Calculated properties

Formula & Space group & Functional & Mean atomic volume [Å3/atom] & expt. \\
\hline
NbO & P6$_{3}$/mmc & PBE & 11 & NbO (Pm-3m): volume = 12.44 Å³/atom (diffraction) \\
PtTmZn$_{4}$ & P6$_{3}$/mmc & r²SCAN & 16 & - \\
MoCl$_{3}$·H$_{2}$O & P$\bar{1}$ & PBE & 22 & - \\
F$_{5}$MnZn & P$\bar{1}$ & r²SCAN & 12 & - \\
PdCuSn & P63/mmc & r²SCAN & 16 & - \\
Cu2MnFeS4 & I-4 & r²SCAN & 18 & - \\
NaPbLaF6 & P3 & r2SCAN+rVV10 & 14 & - \\
CrO$_{2}$Rb & R$\bar{3}$m & r²SCAN & 13 & - \\
Ba$_{2}$BiO & I4/m & PBE & 34 & - \\
KScSe$_{4}$Sr$_{2}$ & C2/m & r²SCAN & 28 & - \\
S$_{3}$TaTl & Pnma & PBE & 25 & volume = 22.97 Å³/atom (diffraction) \\
C$_{2}$IrLa & P4$_{1}$ & r²SCAN & 15 & - \\